Computed values

Task: estimate the PBEsol+D3 result for ordered ZnSe0.5Te0.5 (P3m1, no. 156) (+3% (0001) biaxial strain).
Answer: theoretical band gap 0.57 eV
Experiment gives unstrained ZnSe0.5Te0.5 (alloy, F-43m) a band gap of 2.3 eV.

Task: estimate the r2SCAN+SOC result for wurtzite CdTe (P63mc).
Answer: volume 35.3 Å³/atom
As measured, CdTe (F-43m) has a volume of 34.01 Å³/atom (diffraction).

Task: estimate the PBE result for a sheet of SnCdO2 (remark: doubtful).
Answer: electron affinity 2.00 eV

Task: estimate the PBE+U result for EuCuZn4 (Cmmm, no. 65).
Answer: net moment 1.20 μB/atom

Task: estimate the PBEsol result for TiO2 (P3121).
Answer: volume 19.7 Å³/atom
Experiment gives TiO2 (P42/mnm) a volume of 10.40 Å³/atom (diffraction).

Q: What does PET-MAD-S 1.6 (machine-learned potential) give for Z-phase NbCrN (-1.5% (001) biaxial strain) (remark: without LO-TO splitting)?
A: The top optical phonon is 630 cm-1.

Task: estimate the PBE result for fluorite-type NiSi2 (-1% (111) biaxial strain).
Answer: volume 13.3 Å³/atom
Measurements on unstrained NiSi2 (Fm-3m) find a volume of 13.17 Å³/atom (diffraction).

Q: What does PBE give for luzonite-type In0.75Ga0.25As (P-43m, no. 215)?
A: The volume is 28.4 Å³/atom.

Task: estimate the r2SCAN result for Ag2MnCr3O8 (R3m, no. 160).
Answer: largest spin moment on one atom 4.390 μB

Q: What does PBEsol give for zinc-blende CdS (F-43m, no. 216) (-1.5% (110) biaxial strain) (remark: without LO-TO splitting)?
A: The top optical phonon is 242 cm-1.
In experiments on CdS (F-43m), the highest zone-centre phonon is 246 cm⁻¹ (film, 4.1 nm, 100 K, in situ resonant Raman).

Q: What does PBE+U give for BaV4O8 (C2/m)?
A: The largest spin moment on one atom is 1.860 μB.

Task: estimate the SevenNet-l3i5 (machine-learned potential) result for ordered IrSi0.25Ge0.75 (R3, no. 146).
Answer: energy of formation -0.33 eV/atom

Q: What does optB86b-vdW give for delta-MgB2H8 (+1% (100) biaxial strain)?
A: The hole mass (harmonic mean over directions) is 1.882 m_e.

Q: What does GW (G₀W₀@PBEsol) give for InGaAlP3 (P3m1, no. 156) (-3% (0001) biaxial strain)?
A: The theoretical smallest direct gap is 1.797 eV.

Task: estimate the PBEsol result for ordered In0.2Ga0.8P (R3m, no. 160).
Answer: volume 21.4 Å³/atom

Q: What does r2SCAN give for TaNb2C3 (Immm, no. 71) (+1% (001) biaxial strain) (remark: without LO-TO splitting)?
A: The top optical phonon is 636 cm-1.

Q: What does MACE-MPA-0 (machine-learned potential) give for Mg2ZnO3 (I4/mmm, no. 139) (sheared by +4.5% between the [001] and [110] axes)?
A: The energy relative to the unstrained cell is 7.086 meV/atom and the shear stress is 5.120 GPa.

Task: estimate the LDA (VWN) result for LaPrCl6 (P-6, no. 174).
Answer: net moment 0.25 μB/atom

Q: What does PBEsol give for ordered Na0.5Li0.5Ta0.5Nb0.5O3 (R3, no. 146) (-0.75% (0001) biaxial strain)?
A: The hole mass (harmonic mean over directions) is 2.286 m_e, the energy relative to the unstrained cell is 1.040 meV/atom and the mean in-plane stress, positive in tension is -1.649 GPa.

Q: What does PBE+D3(BJ) give for In6TeSSe4 (Cm, no. 8) (-3.6% (001) biaxial strain)?
A: The theoretical band gap is 1.01 eV.

Q: What does r2SCAN give for ordered In0.75Ga0.25Te (I-42m, no. 121)?
A: The theoretical band gap is 0.20 eV.

Q: What does r2SCAN give for HfP2S6 (Fdd2, no. 43)?
A: The volume is 27.4 Å³/atom.

Task: estimate the SevenNet-0 (machine-learned potential) result for Cd3Ga2SnO8 (Cm, no. 8) (-1.2% (001) biaxial strain).
Answer: volume 13.3 Å³/atom

Q: What does PET-MAD-S 1.6 (machine-learned potential) give for La2PdCuSb4 (P-4m2, no. 115) (+3% (001) biaxial strain)?
A: The energy relative to the unstrained cell is 11.62 meV/atom and the mean in-plane stress, positive in tension is 2.460 GPa.

Task: estimate the PBEsol result for ordered Hg0.5Mg0.5Se0.5Te0.5 (Pmm2, no. 25).
Answer: volume 30.6 Å³/atom

Task: estimate the r2SCAN result for Pd (I4/mmm, no. 139).
Answer: lattice constant a 3.244 Å, lattice constant c 2.871 Å, density 11.70 g/cm³, mean distance to the nearest neighbour 2.706 Å and shortest distance from Pd to another atom 2.706 Å
Experiment gives Pd (cubic, Fm-3m) a density of 12.02 g/cm³ (293 K).

Task: estimate the GFN1-xTB (tight binding) result for a two-dimensional crystal of WS2 (+1% uniaxial strain along the shortest lattice vector, other dimensions fixed).
Answer: lowest optical phonon at the zone centre (negative if imaginary) 305.3 cm⁻¹

Task: estimate the PBE result for PbAl2HfO6 (Imm2, no. 44) (-3% (010) biaxial strain).
Answer: volume 10.6 Å³/atom

Q: What does PBE+U give for Cs2Sb2Fe2O7 (P-3m1)?
A: The net moment is 0.00 μB/atom.

Task: estimate the PBEsol result for IrAg2NiAl4 (Pmm2).
Answer: density 8.147 g/cm³, mean distance to the nearest neighbour 2.572 Å, lattice constant a 2.808 Å, lattice constant b 4.292 Å, lattice constant c 9.718 Å and mean distance from the Ag site to its 8 nearest neighbours 2.757 Å

Q: What does PBE give for Au2Cu (P-3m1, no. 164) (+0.75% (0001) biaxial strain) (remark: doubtful)?
A: The strain normal to the (0001) plane is -0.790 %.

Q: What does PBEsol give for Nb2BAs (P6_3/mmc, no. 194)?
A: The volume is 14.6 Å³/atom.